Computed values

| Compound | Space group | System | Functional | Remark | Result | measured |
|---|---|---|---|---|---|---|
| ordered In0.75Ga0.25P0.25As0.75 | P3m1 | -0.75% isotropic strain within the (0001) plane | PBE0 | - | computed band gap 1.2 eV | - |
| HgSrBaP2 | Cmc2_1 | - | LMBJ | - | me* 0.28 m₀ | - |
| Cs2AgAuCl6 | I4/mmm | - | DFT (PBEsol) | - | cell volume per atom 28 Å^3/atom | volume 29.98 Å³/atom (diffraction) |
| Mg2IrZnO6 | R3 | - | DFT (PBEsol) | - | E_form -1.7 eV atom⁻¹ | - |
| HfTeSe4 | P2/m | - | TASK | - | computed minimum direct energy gap 1.350 eV | - |
| In2Hf2C | R-3m | - | DFT (r2SCAN) | - | E_form -0.6 eV atom⁻¹ | - |
| Ba3Mg2Cu2As4 | P-3m1 | - | SevenNet-l3i5+D3(BJ) (machine-learned potential) | - | Hill-averaged shear modulus GH 28.78 GPa; Hill-averaged Young's modulus 73.10 GPa; elastic constant C11 93.85 GPa; elastic constant C12 36.66 GPa; elastic constant C13 34.07 GPa; elastic constant C33 80.89 GPa | - |
| NbTa2Te4 | Pm | - | DFT (LDA) | doubtful: it includes the strain energy of another functional's geometry | E_form -0.3 eV atom⁻¹ | - |